DFT results

We ran PET-MAD-S 1.6 (machine-learned potential) on B₄PAs₂Sb in Cm, #8 and found that its shear modulus (Hill average) is 115.4 GPa, its Young's modulus (Hill average) is 269.0 GPa, its Poisson's ratio (Hill average) is 0.166, its Vickers hardness (empirical estimate) is 17.43 GPa, its longitudinal speed of sound in a polycrystal is 7.529 km/s and its transverse speed of sound in a polycrystal is 4.767 km/s.
When Au₃Zn₈ in C2/m, #12 is calculated with PET-OMat-S (machine-learned potential), the shear modulus (Hill average) is 17.01 GPa, the Young's modulus (Hill average) is 48.07 GPa, the highest zone-centre vibration of the computed cell is 164.3 cm⁻¹, the Poisson's ratio (Hill average) is 0.413, the longitudinal speed of sound in a polycrystal is 3.259 km/s and the transverse speed of sound in a polycrystal is 1.254 km/s.
We ran MACE-MPA-0 (machine-learned potential) on Zr₃ScFeCo₃ in C2/c, #15 and found that its shear modulus (Hill average) is 47.77 GPa, its Young's modulus (Hill average) is 127.2 GPa, its highest zone-centre vibration of the computed cell is 225.7 cm⁻¹, its energy of mixing from Sc4FeCo3 and Zr4FeCo3 in the I4/mmm structure is -20.39 meV/atom, its Poisson's ratio (Hill average) is 0.332 and its longitudinal speed of sound in a polycrystal is 5.141 km/s.
When Ta₃WCo₆ in P1, #1 is calculated with PET-OMat-S (machine-learned potential), the shear modulus (Hill average) is 67.60 GPa, the Young's modulus (Hill average) is 184.7 GPa, the highest zone-centre vibration of the computed cell is 304.7 cm⁻¹, the energy of mixing from Ta2Co3 and W2Co3 in the Fdd2 structure is -2.160 meV/atom, the Poisson's ratio (Hill average) is 0.366 and the longitudinal speed of sound in a polycrystal is 4.857 km/s.
We ran SevenNet-0+D3(BJ) (machine-learned potential) on HfP₂O₆Cl₂ in P3̄m1, #164 and found that its shear modulus (Hill average) is 29.77 GPa, its Young's modulus (Hill average) is 70.62 GPa, its elastic constant C11 is 144.9 GPa, its elastic constant C12 is 54.71 GPa, its elastic constant C13 is 12.78 GPa and its elastic constant C33 is 23.48 GPa.
When YAuO in P4/nmm, #129 is calculated with MACE-MPA-0 (machine-learned potential), the shear modulus (Hill average) is 39.42 GPa, the Young's modulus (Hill average) is 104.0 GPa, the elastic constant C11 is 162.7 GPa, the elastic constant C12 is 60.09 GPa, the elastic constant C13 is 74.53 GPa and the elastic constant C33 is 125.6 GPa.
We ran PET-OMat-S (machine-learned potential) on Co₃NiGe₈ in C2, #5 and found that its shear modulus (Hill average) is 56.51 GPa, its Young's modulus (Hill average) is 146.4 GPa, its Poisson's ratio (Hill average) is 0.295, its longitudinal speed of sound in a polycrystal is 5.041 km/s, its transverse speed of sound in a polycrystal is 2.717 km/s and its elastic Debye temperature is 368.1 K.
When Ni₂PtAuBi₆ in Pm, #6 is calculated with MACE-MPA-0 (machine-learned potential), the shear modulus (Hill average) is 17.64 GPa, the Young's modulus (Hill average) is 47.63 GPa, the highest zone-centre vibration of the computed cell is 167.6 cm⁻¹, the energy of mixing from NiAuBi3 and NiPtBi3 in the P21/m structure is 4.545 meV/atom, the Poisson's ratio (Hill average) is 0.350 and the longitudinal speed of sound in a polycrystal is 2.546 km/s.
When SrMgIrO₆ in P312, #149 is calculated with MACE-MPA-0 (machine-learned potential), the shear modulus (Hill average) is 28.16 GPa, the Young's modulus (Hill average) is 75.27 GPa, the elastic constant C11 is 127.8 GPa, the elastic constant C12 is 66.87 GPa, the elastic constant C13 is 54.22 GPa and the elastic constant C33 is 96.06 GPa.
We ran r²SCAN on Ta₂NbMo₁₃ in P4/mmm, #123 and found that its shear modulus (Hill average) is 119.6 GPa, its Young's modulus (Hill average) is 310.9 GPa, its energy of mixing from Nb3Mo13 and Ta3Mo13 in the Pm-3m structure is -0.183 meV/atom, its Poisson's ratio (Hill average) is 0.300, its longitudinal speed of sound in a polycrystal is 6.156 km/s and its transverse speed of sound in a polycrystal is 3.289 km/s.
When KPbIrH₆ in P3m1, #156 is calculated with PBEsol, the shear modulus (Hill average) is 9.38 GPa, the Young's modulus (Hill average) is 24.10 GPa, the elastic constant C11 is 56.36 GPa and the elastic constant C12 is 20.28 GPa.
When RhCu2Al3 in P4/mmm is calculated with MACE-MPA-0 (machine-learned potential), the shear modulus (Hill average) is 52.75 GPa, the Young's modulus (Hill average) is 141.0 GPa, the elastic constant C11 is 167.9 GPa, the elastic constant C12 is 129.1 GPa, the elastic constant C13 is 125.3 GPa and the elastic constant C33 is 207.7 GPa.
When Ti₄CoIr₃As₄ in P4̄3m, #215 is calculated with SevenNet-l3i5+D3(BJ) (machine-learned potential), the shear modulus (Hill average) is 32.05 GPa, the Young's modulus (Hill average) is 89.93 GPa, the highest zone-centre vibration of the computed cell is 308.5 cm⁻¹, the energy of mixing from TiIrAs and TiCoAs in the F-43m structure is 11.12 meV/atom, the Poisson's ratio (Hill average) is 0.403 and the longitudinal speed of sound in a polycrystal is 4.596 km/s.
When In₆P₂As₃Sb in Pmm2, #25 is calculated with r²SCAN, the shear modulus (Hill average) is 29.15 GPa, the Young's modulus (Hill average) is 74.70 GPa, the Poisson's ratio (Hill average) is 0.281, the Vickers hardness (empirical estimate) is 4.402 GPa, the longitudinal speed of sound in a polycrystal is 4.246 km/s and the transverse speed of sound in a polycrystal is 2.343 km/s.
When TaTi₃Cu₃ in P6mm, #183 is calculated with EAM (force field), the shear modulus (Hill average) is 33.12 GPa, the Young's modulus (Hill average) is 90.64 GPa, the highest zone-centre vibration of the computed cell is 345.5 cm⁻¹, the energy of mixing from Ta4Cu3 and Ti4Cu3 in the P6/mmm structure is 52.58 meV/atom, the Poisson's ratio (Hill average) is 0.368 and the longitudinal speed of sound in a polycrystal is 4.432 km/s.
When MgAg₂TiS₄ in I4̄, #82 is calculated with PET-OMAD-S (machine-learned potential), the shear modulus (Hill average) is 14.24 GPa, the Young's modulus (Hill average) is 39.74 GPa, the elastic constant C11 is 77.09 GPa, the elastic constant C12 is 57.18 GPa, the elastic constant C13 is 56.52 GPa and the elastic constant C33 is 75.95 GPa.
When Zr₂TiMoZn₂ in Cmmm, #65 is calculated with SevenNet-0 (machine-learned potential), the shear modulus (Hill average) is 20.22 GPa, the Young's modulus (Hill average) is 57.41 GPa, the highest zone-centre vibration of the computed cell is 205.7 cm⁻¹, the energy of mixing from Ti3MoZn2 and Zr3MoZn2 in the Cmmm structure is -20.92 meV/atom, the Poisson's ratio (Hill average) is 0.420 and the longitudinal speed of sound in a polycrystal is 4.522 km/s.
We ran GFN1-xTB (tight binding) on Ti₄C₃S in P6₃/mmc, #194 and found that its shear modulus (Hill average) is 100.2 GPa, its Young's modulus (Hill average) is 258.0 GPa, its elastic constant C11 is 346.5 GPa, its elastic constant C12 is 128.1 GPa, its elastic constant C13 is 137.8 GPa and its elastic constant C33 is 316.9 GPa.
We ran MACE-MPA-0 (machine-learned potential) on rocksalt stannous telluride and found that its shear modulus (Hill average) is 20.75 GPa, its Young's modulus (Hill average) is 52.61 GPa, its elastic constant C11 is 97.22 GPa, its elastic constant C12 is 8.01 GPa, its elastic constant C44 is 11.72 GPa and its Poisson's ratio (Hill average) is 0.268. Measurements on it find a shear modulus of 20.8 GPa (isotropic average of measured elastic constants), a Young's modulus of 51.2 GPa (ultrasonic pulse echo), a C11 of 109.3 GPa (cubic, 293 K), a C12 of 7.5 GPa (298 K), a C44 of 9.7 GPa (rock salt, 293 K) and a Poisson's ratio of 0.267 (isotropic average of measured elastic constants).
We ran MACE-MPA-0+D3(BJ) (machine-learned potential) on Mg3ScAlSiO8 in Cm and found that its shear modulus (Hill average) is 67.36 GPa, its Young's modulus (Hill average) is 177.5 GPa, its highest zone-centre vibration of the computed cell is 979.9 cm⁻¹, its energy of mixing from Mg3Sc2SiO8 and Mg3Al2SiO8 in the Cm structure is 19.25 meV/atom, its Poisson's ratio (Hill average) is 0.318 and its longitudinal speed of sound in a polycrystal is 8.586 km/s.
We ran GFN1-xTB (tight binding) on Ge₅Si in P31m, #157 and found that its shear modulus (Hill average) is 33.47 GPa, its Young's modulus (Hill average) is 86.68 GPa, its elastic constant C11 is 120.7 GPa, its elastic constant C12 is 52.73 GPa and its elastic constant C13 is 38.43 GPa.
We ran PET-OMAD-S (machine-learned potential) on HgGe₂S₂ in R3̄m, #166 and found that its shear modulus (Hill average) is 13.29 GPa, its Young's modulus (Hill average) is 33.31 GPa, its elastic constant C11 is 75.52 GPa, its elastic constant C12 is 21.67 GPa, its elastic constant C13 is 6.63 GPa and its elastic constant C33 is 22.15 GPa.
We ran PET-OMAD-S (machine-learned potential) on Rb3LaCl6 in C2/m and found that its shear modulus (Hill average) is 6.73 GPa, its Young's modulus (Hill average) is 17.64 GPa, its Poisson's ratio (Hill average) is 0.310, its longitudinal speed of sound in a polycrystal is 2.958 km/s, its transverse speed of sound in a polycrystal is 1.553 km/s and its elastic Debye temperature is 156.4 K.
We ran SevenNet-0 (machine-learned potential) on YNbN₂ in Pnma, #62 and found that its shear modulus (Hill average) is 68.79 GPa, its Young's modulus (Hill average) is 182.2 GPa, its Poisson's ratio (Hill average) is 0.324, its longitudinal speed of sound in a polycrystal is 6.252 km/s, its transverse speed of sound in a polycrystal is 3.188 km/s and its elastic Debye temperature is 453.8 K.